Crystal; Space group; System; Functional; Remark; Result; experiment
2H-SiC; P63mc; +1% biaxial strain in the (0001) plane, other dimensions held; DFT (PBE); without LO-TO splitting; highest Γ-point phonon frequency 804 cm⁻¹; unstrained SiC (3-layer polytype, F-43m): highest zone-centre phonon = 795 cm⁻¹ (Raman)
Cs2TeBrF6; Fm-3m; -; DFT (PBEsol); -; mean atomic volume 24.5 A^3/atom; -
MgZn5O6; P31m; -1.5% biaxial strain in the (0001) plane; HSE06@PBE; -; calculated E_g 2.86 eV; -
SrPbHf2O6; P4/mmm; -; DFT (PBE); -; calculated E_g 3.17 eV; -
monoclinic CrMo3N4; C2/m, monoclinic; 5 GPa; HSEsol; -; magnetic moment 0.00 Bohr magnetons per atom; -
monoclinic In6Se7; P2_1/m, monoclinic; under biaxial strain of -1.5% in the (100) plane; PET-MAD-S 1.6 (machine-learned potential); -; mean atomic volume 25.8 A^3/atom; unstrained In6Se7 (P21): volume = 25.55 Å³/atom (diffraction)
monoclinic ordered Si0.5Sn0.5; Cm, monoclinic; -; r2SCAN+rVV10; doubtful: it includes the strain energy of another functional's geometry; E_f 0.15 eV per atom; -
cubic HfN; F-43m, cubic; -; DFT (PBEsol); -; "DOS near E_F (about ±0.2 eV) 0.317 states/eV per atom; E − E(P63/mmc) 330.2 meV per atom"; -